1. trigonal GaTaTiC (space group P$\bar{3}$m1), biaxially strained by -1.5% in the (0001) plane: GGA-PBEsol (remark: without LO-TO splitting) highest Γ-point phonon frequency 714 cm⁻¹
2. tetragonal LiAu$_{3}$ (space group P4/mmm): r²SCAN volume 16.4 Å³/atom [measured: LiAu3 (Pm-3m): volume 15.68 Å³/atom (diffraction)]
3. tetragonal Cu$_{2}$NiNb (space group P4mm): HSE06 volume 13.0 Å³/atom
4. rhombohedral Al$_{2}$Bi$_{2}$BaO$_{7}$ (space group R32): AM05 (remark: doubtful) hole conductivity effective mass (directional harmonic mean) 4.359 m_e
5. zinc blende InP (space group F$\bar{4}$3m), +1.8% [001]/[110] shear strain: Vashishta (force field) (remark: without LO-TO splitting) highest Γ-point phonon frequency 322 cm⁻¹ [measured: unstrained InP (zinc blende, F-43m): highest zone-centre phonon 302 cm⁻¹ (confocal micro-Raman)]
6. Cd3HgS2Se2 (space group R3m), +2% biaxial strain in the (10-10) plane: Stillinger-Weber (force field) volume 27.0 Å³/atom
7. orthorhombic Rb$_{3}$CsBr$_{3}$I (space group Amm2): r²SCAN static dielectric constant 5.3
8. HfRhNiCu (space group Pmmm), +1.6% biaxial strain in the (001) plane: r²SCAN (remark: without LO-TO splitting) highest Γ-point phonon frequency 238 cm⁻¹
9. orthorhombic GaYCaSi (space group Amm2): PET-MAD-S 1.6 (machine-learned potential) formation energy -0.71 eV atom⁻¹
10. orthorhombic Al$_{2}$Mo$_{3}$Nb$_{3}$ (space group Pmm2): HSE06 (remark: doubtful: it includes the strain energy of another functional's geometry) formation energy -0.25 eV atom⁻¹
11. kesterite SnZnAg$_{2}$Te$_{4}$, biaxially strained by +0.75% in the (001) plane: HSEsol volume 31.3 Å³/atom
12. Re₂SSeTe₂ (space group P3m1, #156): r2SCAN+D3(BJ) (remark: without LO-TO splitting) highest Γ-point phonon frequency 361 cm⁻¹
13. rhombohedral AuNi$_{4}$ (space group R$\bar{3}$m), at 4 GPa: LDA total magnetic moment per atom 0.45 μB per atom
14. monoclinic TiZrSi$_{4}$ (space group C2/m): r2SCAN+SOC near-Fermi-level density of states (DOS, window half-width ≈ 0.2 eV) 0.554 states/eV per atom
15. KAlSeS (space group C2): GGA-PBEsol orientationally averaged electronic relative permittivity ε$_{r}$,∞ 3.434, zero-frequency electronic refractive index (directional average) 1.853
16. triclinic Ag$_{2}$SrSiS$_{3}$Se (space group P1): LDA calculated smallest direct gap 0.753 eV
17. MgGeP2 (space group I-42d): MACE-MPA-0 (machine-learned potential) volume 22.3 Å³/atom
18. orthorhombic CuBaAs$_{2}$ (space group Cmcm), biaxially strained by -1.5% in the (001) plane: TM calculated VBM–CBM gap 0.00 eV
19. trigonal AlK$_{2}$O$_{2}$F (space group P$\bar{3}$m1): r2SCAN+rVV10 (remark: doubtful: it includes the strain energy of another functional's geometry) formation energy -2.68 eV atom⁻¹
20. Rh4AlGaSi4 (space group C2/m): r²SCAN near-Fermi-level density of states (DOS, window half-width ≈ 0.4 eV) 0.235 states/eV per atom, maximum phonon frequency at Γ (simulation cell) 416.3 cm⁻¹, energy relative to the composition-weighted average of Rh$_{2}$AlSi$_{2}$ and Rh$_{2}$GaSi$_{2}$ in their P$\bar{3}$m1 forms 0.365 meV per atom
21. rhombohedral BiKSe$_{2}$ (space group R3m), at 6 GPa: DD-RSH-CAM calculated smallest direct gap 2.110 eV [measured: BiKSe2 (alloy, Fm-3m) at ambient pressure: band gap 0.84 eV (diffuse reflectance)]
22. trigonal MnPbCs$_{2}$Br$_{6}$ (space group P$\bar{3}$m1): PET-OMat-S (machine-learned potential) volume 39.9 Å³/atom
23. orthorhombic La$_{2}$SSe$_{2}$ (space group Immm): GGA-PBEsol arithmetic mean of the Voigt and Reuss shear moduli 13.51 GPa, Hill-averaged Young's modulus 36.84 GPa, ν$_{VRH}$ 0.364, polycrystalline longitudinal sound velocity 3.640 km/s, polycrystalline shear wave velocity 1.684 km/s
24. V₄LiCuC₂ (space group P-6m2, #187), using the V₄AuCuC₂ cell parameters: r²SCAN mean distance to the closest neighbouring atom 2.180 Å, mean distance d$_{avg}$ of the 12 nearest atoms from the Li site 2.892 Å